Calculated properties

ordered Sc0.6Al0.4N in Immm
functional: PET-OMat-S (machine-learned potential)
volume: 10.4 Å³ per atom

PbSn(1 0 0) surface in Pmma, 11.8 Å thick
functional: PBE+SOC
density of states within about 0.2 eV of the Fermi level: 0.356 states/eV per atom

MnCoAs in P4/nmm
functional: DFT (PBEsol)
largest spin moment on one atom: 2.923 μB

TiMoWSnS8 in P-1
functional: PET-MAD-S 1.6 (machine-learned potential)
volume: 20.5 Å³ per atom

K2ZrO3 in Pnma, Rb substituting for K, 1 in 8
functional: SCAN
remark: doubtful: it includes the strain energy of another functional's geometry
substitution energy: 0.10 eV

CdCl2 in R-3m, 2D form, 2-layer slab
functional: HSE06 hybrid DFT
ionization potential: 8.91 eV

Ca6Cu3Al20Sn in Cmm2
functional: DFT (PBEsol)
density of states within about 0.4 eV of the Fermi level: 0.281 states/eV per atom

KBe2BO3F2 in R32
functional: DFT (PBEsol)
calculated widest gap near the Fermi level: 6.164 eV
calculated gap between filled and empty levels: 6.164 eV
experiment: optical gap = 9.7 eV (7 K, lowest)

C15 HfNi2 in Fd-3m
functional: DFT (PBE)
density of states within about 0.4 eV of the Fermi level: 0.775 states/eV per atom

TiPtSe2STe, sheet
functional: WC
remark: doubtful: it includes the strain energy of another functional's geometry
energy of mixing from TiPtSe3Te and TiPtS3Te as such sheets: -4.222 meV/atom

InBPSb(11-20) surface in P3m1, 7.9 Å thick
functional: DFT (PBE)
ionization potential: 4.70 eV

AuAg in R-3m
functional: EAM (force field)
volume: 16.8 Å³ per atom

Bi2AsSbSe3Te3, 2D form
functional: DFT (PBEsol)
energy of mixing from Bi3SbSe3Te3 and As3SbSe3Te3 as such sheets: 10.24 meV/atom

Mn3Ir in P63/mmc
functional: DFT (PBEsol)
formation energy: -0.20 eV per atom

ordered Hf0.5Zr2.5N4 in R-3m
functional: PET-OMat-S (machine-learned potential)
bulk modulus: 196 GPa

Pt3SSe5 in P31m, sheet, 3 layers
functional: PBE+D3(BJ)
mean distance to the nearest neighbour: 2.472 Å
height between the outermost atoms: 12.40 Å
mean spacing of the layers: 4.882 Å

Li2AgAuO2 in Fmmm
functional: SevenNet-0 (machine-learned potential)
shear modulus (Hill average): 18.99 GPa
Young's modulus (Hill average): 51.03 GPa
Poisson's ratio (Hill average): 0.344
longitudinal speed of sound in a polycrystal: 3.370 km/s
transverse speed of sound in a polycrystal: 1.645 km/s
elastic Debye temperature: 229.2 K

r-BN in R3m, 2D form, layer count 1
functional: non-SCC DFTB+LJ (tight binding)
hole mass (harmonic mean over directions): 0.650 m_e

AgAl in R-3m
functional: DFT (PBE)
volume: 16.9 Å³ per atom

CdZn4Te5 in Cm
functional: DFT (PBEsol)
lattice constant a: 7.525 Å
lattice constant b: 4.345 Å
lattice constant c: 18.00 Å

NaBiO2 in P21/m, (001) surface, 6.5 Å film
functional: DFT (PBE)
remark: doubtful: the cells may differ in a second way, such as a distortion that only some of them made, so their differences needn't come from the stated change
calculated smallest direct gap: 2.333 eV

SnGeS2TeSe, sheet
functional: DFT (PBE)
calculated band gap: 0.00 eV

AgIn3 in P63/mmc, Ni_{Ag}, 1 of 6 replaced
functional: DFT (PBEsol)
density of states within about 0.4 eV of the Fermi level: 0.432 states/eV per atom

Ru2Fe4Co5Ni in I4/mmm
functional: PET-OMat-S (machine-learned potential)
shear modulus (Hill average): 65.10 GPa
Young's modulus (Hill average): 173.1 GPa
highest zone-centre vibration of the computed cell: 286.6 cm⁻¹
Poisson's ratio (Hill average): 0.329
longitudinal speed of sound in a polycrystal: 5.251 km/s
transverse speed of sound in a polycrystal: 2.650 km/s

corundum-type In2O3 in R-3c, neutral In vacancy, 30-atom cell, O-rich
functional: SevenNet-0 (machine-learned potential)
formation energy: 3.85 eV

La3LuO6(0 1 0) surface in Cm, 3.8 Å thick
functional: DFT-LDA
calculated band gap: 2.73 eV

baddeleyite (ZrO2), (0 1 0) surface, 10.4 Å thick
functional: DFT (PBEsol)
ionization potential: 3.60 eV

ordered MgS0.5Te0.5(0 1 0) surface in Cm, 8.7 Å thick
functional: PW91
electron affinity: 3.46 eV

ThBi2(1 0 0) surface in P4/nmm, 4.5 Å thick
functional: r2SCAN meta-GGA
surface energy: 0.68 J/m²

CoAg(11-20) surface in R-3m, 8.1 Å thick
functional: revPBE
density of states within about 0.2 eV of the Fermi level: 1.111 states/eV per atom
spin polarisation near the Fermi level: -67.53 %
largest spin moment on one atom: 1.917 μB

ordered Ge0.75Si0.25 in R-3m
functional: PBE0@PBE
calculated widest gap near the Fermi level: 1.548 eV
calculated gap between filled and empty levels: 1.548 eV

WRuN in P4/nmm
functional: DFT (PBE)
lattice constant a: 2.829 Å
lattice constant c: 8.766 Å
density: 14.15 g/cm³
mean distance to the nearest neighbour: 2.316 Å
shortest distance between two atoms: 2.130 Å